First-principles data

Within DFT (PBEsol), HgGeSe in C2/m is found to have a volume of 25.9 Å³ per atom.
Ag5Al4 in Immm (+2.4% biaxial strain in the (010) plane) was studied in PET-OMAD-S (machine-learned potential), where its volume equals 16.4 Å³ per atom.
MgNaSbCl6 in P312 was studied in BLYP, where its volume equals 27.4 Å³ per atom.
Within DFT (PBEsol), AlInLi2SSe3 in P1 is found to have a volume of 23.6 Å³ per atom.
InRu4Nb3 in R-3m (biaxially strained by -0.75% in the (0001) plane) was studied in r2SCAN+D3(BJ)-ATM, where its volume equals 15.6 Å³ per atom.
Within r2SCAN meta-GGA, Al2NbZr3C2 in P3m1 is found to have a volume of 16.6 Å³ per atom.
PtCo4Ti in F-43m (biaxially strained by -1.5% in the (111) plane) was studied in DFT (PBEsol), where its volume equals 11.7 Å³ per atom.
Within WC, Mn2N in P-31m (spins 120° order) (remark: doubtful) is found to have a volume of 9.6 Å³ per atom.
AgPt in R-3m (pressurized to 2.5 GPa) was studied in EAM (force field), where its volume equals 15.5 Å³ per atom.
Experiment gives ZnPo (F-43m) a volume of 31.39 Å³/atom (diffraction). Within DFT-LDA, ZnPo in F-43m is found to have a volume of 31.0 Å³ per atom.
When unstrained AlCuO2 (R-3m) is measured, the volume is 10.04 Å³/atom (diffraction). delafossite AlCuO2 in R-3m (ε_[0001] = -2%, uniaxial) was studied in LAK, where its volume equals 10.1 Å³ per atom.
Cu2NaKC4 in P4/mmm was studied in r2SCAN meta-GGA, where its volume equals 20.1 Å³ per atom.
Au2Co2TeO6 in C2/m was studied in DFT (PBEsol), where its volume equals 13.5 Å³ per atom.
HgGeBi2 in I-42d (ε_[110] = +0.8%, uniaxial) was studied in r2SCAN meta-GGA, where its volume equals 35.2 Å³ per atom.
1T-VS2 was studied in r2SCAN+D3(BJ), where its volume equals 16.8 Å³ per atom.
Within rigid-ion Morse (force field), Ti2CaBaO6 in Cm (remark: doubtful) is found to have a volume of 12.1 Å³ per atom.
GeSnSTe in P4/mmm was studied in r2SCAN meta-GGA, where its volume equals 26.3 Å³ per atom.
Within DFT (PBEsol), Co5W in Cmmm is found to have a volume of 10.9 Å³ per atom.
Measurements on CdPd (P4/mmm) find a volume of 16.64 Å³/atom (diffraction). CdPd in Pm-3m was studied in DFT-LDA, where its volume equals 16.2 Å³ per atom.
Within HSE06 hybrid DFT, Ni2PdPtCr4 in Cmmm (pressurized to 10 GPa) is found to have a volume of 11.6 Å³ per atom.
Al2In4P5As in P3m1 was studied in GFN1-xTB (tight binding), where its volume equals 24.7 Å³ per atom.
NbS2 in P6_3/mmc (ε_[11-20] = -1%, uniaxial) was studied in HSE06+D3(BJ), where its volume equals 17.5 Å³ per atom.
TiTaCr2N4 in Pmm2 (at 4.5 GPa) was studied in DFT (PBEsol), where its volume equals 9.0 Å³ per atom.
Within CHGNet 0.3.0 (machine-learned potential), Ir7Nb5 in Pmm2 (ε_[010] = -1.2%, uniaxial) (remark: doubtful: it relaxed to a cell whose proportions differ from the given one's by over 8%) is found to have a volume of 16.1 Å³ per atom.
Within r2SCAN meta-GGA, Na3TaS4 in I-42m is found to have a volume of 28.0 Å³ per atom.
In experiments on Sn3Gd (Pm-3m), the volume is 25.46 Å³/atom (diffraction). Within r2SCAN meta-GGA, AuCu3-type Sn3Gd (remark: not the ground state) is found to have a volume of 26.0 Å³ per atom.
Within r2SCAN meta-GGA, Ni2Zr2GeSb in I-42d is found to have a volume of 17.9 Å³ per atom.
BaSrCl4 in P4/mmm was studied in DFT-LDA, where its volume equals 27.8 Å³ per atom.
Within PET-OMat-S (machine-learned potential), Co5Nb3Ti2 in P4/mmm is found to have a volume of 13.7 Å³ per atom.
Hg2MgSTe2 in Cm (pressurized to 0.5 GPa) was studied in r2SCAN meta-GGA, where its volume equals 31.0 Å³ per atom.
Within MACE-MPA-0 (machine-learned potential), InB2 in P6/mmm (remark: doubtful: it relaxed to a cell whose proportions differ from the given one's by over 8%) is found to have a volume of 12.1 Å³ per atom.
SnGe5 in P2_1/m was studied in DFT (PBEsol), where its volume equals 24.8 Å³ per atom.